First-principles data

face-centered cubic Zr by LAK → N(E) within ~0.2 eV of EF 1.474 states/eV per atom, average vF 4.464 10⁵ m/s, intraband plasma frequency ωp (isotropic average) 5.846 eV, direction-averaged resistivity scaling figure of merit (ρ0λ) 7.033 10⁻¹⁶ Ω m²
TiWRu₂ [P4/mmm] by MACE-MPA-0 (machine-learned potential) → B0 279 GPa
SrCaBi [I4/mmm] by GGA-PBE → minimum optical phonon frequency ω_min at the Γ point (imaginary modes negative) 46.48 cm⁻¹
W3MoO12 [P4], -3% uniaxial strain along [001] by GGA-PBE → hole eff. mass (directional harmonic avg.) 2.574 mₑ, E_strained − E_unstrained 6.136 meV per atom, σ (uniaxial, tension positive) -4.932 GPa
HfNbTi₂Si₄ [Pmmm] by LDA → N(E) within ~0.2 eV of EF 0.584 states/eV per atom
NiBr2 [R-3m], +0.8% biaxial strain in the (0001) plane by vdW-DF-C09 → largest on-site spin moment 1.359 Bohr magnetons, E_strained − E_unstrained 1.010 meV per atom, average of the two in-plane principal stresses (tension taken as positive) 0.848 GPa [experimental value: unstrained NiBr2 (R-3m): ordered moment 2 μB (for Ni)]
TaMo [Pm-3m], +1.5% biaxial strain in the (111) plane by GGA-PBE → volume 17.1 Å3/atom
YbMg₂Bi₂ [P3̄m1], -2.4% biaxial strain in the (0001) plane by GGA-PBE (remark: without LO-TO splitting) → highest-frequency Γ mode without LO–TO splitting 230 cm⁻¹
CoPdB [Fmmm], on the lattice of CoNiB by GGA-PBEsol → mean nearest-neighbour (NN) spacing 2.101 angstrom, average nearest-neighbor distance at the 15-coordinate Pd site 2.437 angstrom
otavite (CdCO₃) [R3̄c] by GGA-PBEsol → hole eff. mass (directional harmonic avg.) 1.729 mₑ
ScFe2 [Fd-3m] by RPBE → net spin moment 0.87 μB/atom [experimental value: ScFe2 (P63/mmc): saturation moment per atom 0.7733 μB (powder, 4 K, magnetometry)]
BiSi2NbO8 [I-4m2], +0.75% uniaxial strain along [001] by GGA-PBEsol → volume 11.8 Å3/atom
MgCo3Sn4O12 [Im-3] by PBE+U → largest on-site spin moment 2.690 Bohr magnetons
KCaCO₃F [P6̄m2], +2% biaxial strain in the (0001) plane by GGA-PBE (remark: doubtful) → hole eff. mass (directional harmonic avg.) 1.681 mₑ
Ta2WN3 [P-62m] by GGA-PBEsol → N(E) within ~0.2 eV of EF 0.489 states/eV per atom
Li₃EuPt₃Ni₅ [R3m] by PBE+U → net spin moment 0.52 μB/atom